Zn2HgTe3 (Cc); r2SCAN+rVV10; average volume per atom 30.2 Å3/atom
LaPr15I16O80 (C2); r2SCAN; average volume per atom 14.9 Å3/atom
beta-ZnP2 (P21/c); r2SCAN; average volume per atom 19.6 Å3/atom [measured: ZnP2 (P41212): volume = 19.99 Å³/atom (diffraction)]
Ru3P2 (P-3m1); r2SCAN; average volume per atom 13.8 Å3/atom
AuCeSb (P63/mmc); r2SCAN; average volume per atom 26.5 Å3/atom [measured: volume = 25.56 Å³/atom (295 K, diffraction)]
NbHf4N5 (I4/m); r2SCAN; average volume per atom 11.4 Å3/atom
Ta2Cd3O8 (C2/c); r2SCAN; average volume per atom 13.8 Å3/atom
MgHgSn2P4 (I-4); r2SCAN+rVV10; average volume per atom 24.9 Å3/atom
Pb2K2Ge2O7 (P-3); r2SCAN; average volume per atom 17.6 Å3/atom
Mn4HfP2 (P42/mnm); r2SCAN; average volume per atom 12.9 Å3/atom
Sr2Au3Sn (Pmm2); r2SCAN+rVV10; average volume per atom 25.7 Å3/atom
TiZr4N5 (I4/m); r2SCAN; average volume per atom 11.6 Å3/atom
Ga4Co2Tc (R-3m); r2SCAN; average volume per atom 13.7 Å3/atom
V3Ta2C4 (C2/m); r2SCAN; average volume per atom 10.8 Å3/atom
HfSr2S4 (Pbca); HSE06; average volume per atom 26.0 Å3/atom
BeMgTe2 (I-42d); r2SCAN+rVV10; average volume per atom 27.4 Å3/atom
ErBiO3 (R3c); r2SCAN+rVV10; average volume per atom 15.1 Å3/atom
AlB2-type gadolinium diboride; r2SCAN; average volume per atom 12.4 Å3/atom
AgCuZnGeSe4 (I-4); r2SCAN+rVV10; average volume per atom 22.9 Å3/atom
Tb4Cu4Ga8H (P2), no spin; r2SCAN; average volume per atom 16.8 Å3/atom
In4Bi3S10 (P-1); r2SCAN+rVV10; average volume per atom 23.0 Å3/atom
Zn2V2O7 (zinc pyrovanadate) (P-1); r2SCAN; average volume per atom 12.3 Å3/atom [measured: Zn2V2O7 (C2/m): volume = 12.71 Å³/atom (diffraction)]
VTi2C3 (P-3m1); r2SCAN; average volume per atom 9.7 Å3/atom
SnZrSe4 (P2/m); r2SCAN; average volume per atom 27.6 Å3/atom